Crystal	Symmetry	System	lab value	Theory	Remark	Result
aluminium nitride	P6_3/mmc	+0.75% axial strain in the [11-20] direction	-	PBEsol+D3	-	orientationally averaged effective hole mass (harmonic average) 0.683 m0; strain energy E_s 0.848 meV/atom; σ_uniaxial (tensile > 0) 4.251 GPa
Mo3S8Sn	P-6m2	-0.5% isotropic strain within the (0001) plane	-	r2SCAN+D3(BJ)	-	calculated minimum vertical band gap 1.414 eV
HgMg3Se4	Pm	-	-	PET-OMat-S+D3(BJ) (machine-learned potential)	-	lowest zone-center optical phonon frequency (negative if imaginary) 24.47 1/cm
Cd2Ta2O7	Fd-3m	+4.5% shear strain between [001] and [110]	unstrained Cd2Ta2O7 (Fd-3m): band gap 3.35 eV	HSE06@PBE	-	calculated bandgap 3.58 eV
ThCu2Ge2	I4/mmm	-	a = 4.152, c = 10.14 Å (ThCr2Si2 type)	r²SCAN	-	ρ 9.550 g/cm³; average nearest-neighbor distance 2.595 Å; lattice parameter a 4.185 Å; lattice constant c 10.02 Å; mean distance d_avg of the 4 nearest atoms from the Cu site 2.441 Å
AgF3Rb	Pm-3m	-0.5% axial strain in the [111] direction	unstrained AgF3Rb (tetragonal distorted perovskite, I4/mcm): highest zone-centre phonon 477 cm⁻¹ (powder, 300 K, Raman)	DFT-LDA	without LO-TO splitting	maximum zone-center phonon frequency (no LO-TO splitting) 479 1/cm
CoTi	P-6m2	-	CoTi (Pm-3m): formation enthalpy -82.6 kJ/mol (298 K, direct synthesis calorimetry)	PET-OMat-S (machine-learned potential)	-	formation energy -0.05 eV/atom
W2TeO9	P4/mmm	-2% biaxial strain in the (001) plane	-	PET-OMAD-S (machine-learned potential)	-	average volume per atom 13.6 A^3/atom
HfSi5N8	R-3m	-	-	GGA-PBEsol	-	average volume per atom 9.2 A^3/atom
GeSb2S2Te2	-	sheet	-	HSE06@PBE	doubtful: the step to a band edge, which was taken from another method's bands, may not hold here	calculated minimum vertical band gap 0.425 eV
Hf2Mg3O7	Cmc2_1	-	-	r²SCAN	-	lattice parameter a 18.49 Å; b-axis lattice constant 5.324 Å; lattice constant c 5.437 Å; ρ 6.724 g/cm³; average nearest-neighbor distance 2.014 Å; distance from hafnium to the closest atom in its first coordination shell 2.034 Å
HfZr3O8	C2/m	at 16 GPa	-	HSE06@PBE	-	calculated bandgap 5.57 eV
C2GeSi2Sn	Imm2	-0.75% isotropic strain within the (010) plane	-	r²SCAN	-	density of states N(E) averaged over approximately E_F ± 0.2 eV 0.231 states/eV per atom; strain energy E_s 1.568 meV/atom; mean in-plane stress σ_∥ (positive = tensile) -2.256 GPa
HfO5W	I4mm	-	-	r²SCAN	-	average volume per atom 19.2 A^3/atom
CoFeNiPt	Pmm2	-0.8% axial strain in the [010] direction	-	GGA-PBEsol	-	lattice parameter a 2.618 Å; b-axis lattice constant 3.478 Å; lattice constant c 5.236 Å; ρ 12.84 g/cm³; average nearest-neighbor distance 2.497 Å; distance from iron to the closest atom in its first coordination shell 2.492 Å
AlB3N2P2	-	free-standing 2D crystal, biaxial in-plane strain ε = +3%	-	GGA-PBE	-	calculated bandgap 2.03 eV
Ag6AlCo5	P3m1	-	-	BLYP	doubtful: it includes the strain energy of another functional's geometry	formation energy 0.28 eV/atom
Cd2Se4TeZn3	Imm2	-3% isotropic strain within the (001) plane	-	revPBE	-	average volume per atom 28.0 A^3/atom
Ag5PS4Cl2	Amm2	+1.12% shear strain between [001] and [100]	-	GGA-PBEsol	-	average nearest-neighbor distance 2.320 Å; distance from phosphorus to the closest atom in its first coordination shell 2.075 Å; longest P bond length in the first coordination shell 2.080 Å
HfZrSe2Te2	P-3m1	+1.5% biaxial strain in the (0001) plane	-	rSCAN	-	density of states N(E) averaged over approximately E_F ± 0.2 eV 0.205 states/eV per atom
B6Gd2Rh9	P6/mmm	-	-	PBE+U	-	average volume per atom 13.8 A^3/atom
LaO8Si2Ta	I-4m2	-	-	GGA-PBEsol	-	lattice parameter a 6.866 Å; lattice constant c 5.977 Å; ρ 5.940 g/cm³; average nearest-neighbor distance 1.743 Å; distance from tantalum to the closest atom in its first coordination shell 2.142 Å; longest Ta bond length in the first coordination shell 2.152 Å
Pb3SnTi2O9	Cmmm	at 4.5 GPa	-	r²SCAN	-	lattice parameter a 5.596 Å; b-axis lattice constant 16.78 Å; lattice constant c 3.966 Å; ρ 8.741 g/cm³; average nearest-neighbor distance 2.089 Å; distance from tin to the closest atom in its first coordination shell 1.983 Å
LiF	Fm-3m	-	highest zone-centre phonon 305.2 cm⁻¹	GGA-PBE	without LO-TO splitting	maximum zone-center phonon frequency (no LO-TO splitting) 272 1/cm
AlB3As4	C2/m	-	-	GFN1-xTB (tight binding)	-	average volume per atom 15.1 A^3/atom
zinc blende magnesium monosulfide	-	-	-	PET-OMat-S+D3(BJ) (machine-learned potential)	-	VRH shear modulus G 18.37 GPa; isotropic Young's modulus in the Voigt–Reuss–Hill (VRH) scheme 50.00 GPa; stiffness matrix element C11 73.03 GPa; stiffness matrix element C12 53.11 GPa; stiffness matrix element C44 27.66 GPa; VRH Poisson's ratio 0.360
GeHfO8Si2	P222_1	-	-	LAK	-	calculated bandgap 4.55 eV
AlInN2	I-42d	-	Al0.5In0.5N (alloy, wurtzite, P63mc): optical gap 2.56 eV (film, sputtered on sapphire, degenerate n-type 10^20-10^21 cm-3, Burstein-Moss shifted)	r²SCAN	-	calculated bandgap 1.84 eV
CoPd3	P4/mmm	under an applied pressure of 16 GPa	CoPd3 (phase not stated) at ambient pressure: ordered moment 1.92 μB (for Co, neutron diffraction)	r²SCAN	-	density of states N(E) averaged over approximately E_F ± 0.2 eV 0.794 states/eV per atom; average Fermi velocity 4.626 10⁵ m/s; spin polarization near E_F -60.80 %; maximum spin magnetic moment on a single atom 2.144 Bohr magnetons
Ge2SnTe3	P-3m1	+3% axial strain in the [11-20] direction	-	GGA-PBEsol	-	calculated bandgap 0.00 eV
N3Sc2Y	Cmcm	-0.75% axial strain in the [010] direction	-	PET-OMat-S (machine-learned potential)	-	average volume per atom 14.8 A^3/atom
RhNi2Al3	P-3m1	-	-	SevenNet-l3i5 (machine-learned potential)	-	average volume per atom 12.7 A^3/atom